SrZn2 (space group I41/amd)
functional: HSE
computed Eg: 0.00 eV

ordered In0.75Ga0.25P (space group P3m1)
functional: HSE
computed Eg: 1.26 eV
observed: In0.75Ga0.25P (P63mc): band gap = 1.6 eV (nanostructure, 10 K, photoluminescence assigned to band-to-band emission)

Sr2Mg3O5 (space group Immm), -0.8% uniaxial strain along [001]
functional: r²SCAN
computed Eg: 2.46 eV

ordered In0.6Al0.4Sb (space group I-4m2)
functional: HSE
computed Eg: 0.97 eV

LiAs3 (space group C2/m)
functional: sX-LDA
computed Eg: 0.00 eV

CuPN2 (space group I-42d), +2.4% uniaxial strain along [001]
functional: DSH
computed Eg: 4.13 eV

CuInMn2S4 (space group I-42m), fixed CuMn2InSe4 cell
functional: r²SCAN
computed Eg: 1.06 eV

tetragonal O3PbTi (space group P4mm), ε_[100] = -2.4%, uniaxial
functional: DSH
computed Eg: 3.68 eV

ordered Sc0.25In0.25Al0.5N (space group P2/m)
functional: HSE
computed Eg: 3.08 eV

ordered Sr0.5Ca0.5I1.5Br0.5 (space group C2/m)
functional: r²SCAN
computed Eg: 4.21 eV

Pb4SSe2Te (space group P4/mmm)
functional: ωB97X
computed Eg: 4.23 eV

chalcopyrite As2MgSi
functional: TPSS
computed Eg: 1.23 eV
observed: band gap = 1.83 eV